Compound  Symmetry  Theory  Result  experiment
Al6Mo  Cmcm, #63  r²SCAN  net moment 0.0 μB/atom  -
LiTi2(PO4)3  R-3c  r²SCAN  volume 12 Å³/atom  volume 12.11 Å³/atom (diffraction)